Simulation summary

formula, space group, measured, theory, cell volume per atom [Å³/atom]
La2Cu3InSn4, P-4m2, -, DFT (r2SCAN), 23
LiYCoF6, P42nm, -, r2SCAN+U, 13
orthorhombic K2Mg3GeAs4, "C222, no. 21", -, r2SCAN+rVV10, 26
tetragonal BaSr2SnO, "P4/mmm, no. 123", -, r2SCAN+rVV10, 29
SrNi2As2, P4/nmm, -, DFT (r2SCAN), 17
orthorhombic La2CoC, "Pmmn, no. 59", -, DFT (r2SCAN), 23
monoclinic Hf3Cu2Al4, "C2/m, no. 12", -, DFT (r2SCAN), 17
monoclinic KPb2SbCl8, "P2/m, no. 10", -, r2SCAN+rVV10, 31
tetragonal Sc5Ru4Ga, "P4/mmm, no. 123", -, DFT (r2SCAN), 17
hexagonal Dy3FeGaSe7, "P63, no. 173", "volume = 23.07 Å³/atom (293 K, diffraction)", DFT (r2SCAN), 23
Na3Cr2NpSe6, C2/m, -, DFT (r2SCAN), 23
orthorhombic V12ZnGe3, "Pmmm, no. 47", -, DFT (r2SCAN), 13
triclinic V2O3 (vanadium(III) oxide), "P-1, no. 2", V2O3 (R-3c): volume = 9.88 Å³/atom (diffraction), r2SCAN+U, 10
orthorhombic Co4Al3Ge, "Pmmm, no. 47", -, DFT (r2SCAN), 12
Rb2CeAg2Se4, C2/m, -, r2SCAN+rVV10, 28
rhombohedral Cs4Th3PuS8, "R-3m, no. 166", -, r2SCAN+rVV10, 30
tetragonal TlBO2 (thallium metaborate), "P41, no. 76", volume = 15.91 Å³/atom (diffraction), DFT (r2SCAN), 16
TaNbMo2, Fm-3m, -, DFT (r2SCAN), 17
Tl6CoCl8, R-3m, -, r2SCAN+U+rVV10, 33
cubic Ca12Ag6Al, "Im-3, no. 204", -, DFT (r2SCAN), 30
RhNb3Te6, P6322, -, DFT (r2SCAN), 24
U2RhSi3, P6/mmm, -, DFT (r2SCAN), 19
La5Zn5Ga2, C2/m, -, DFT (r2SCAN), 26
orthorhombic Sc5Sb2, "Cmcm, no. 63", -, DFT (r2SCAN), 23
Ba2Pt6ZnAs, C2/m, -, DFT (r2SCAN), 22
monoclinic NiAuZn3, "P21/m, no. 11", -, DFT (r2SCAN), 14
monoclinic HgPdF4, "P21/c, no. 14", -, DFT (r2SCAN), 14
hexagonal Sr7Ge3, "P63mc, no. 186", -, DFT (r2SCAN), 38
Mg4Ag2ZnGa2, P-1, -, DFT (r2SCAN), 18
LaYMg6, P-6m2, -, DFT (r2SCAN), 26
tetragonal Sr3BiSe4, "I4/mmm, no. 139", -, r2SCAN+rVV10, 30
monoclinic Ce2PrNd3N6, "C2/m, no. 12", -, DFT (r2SCAN), 17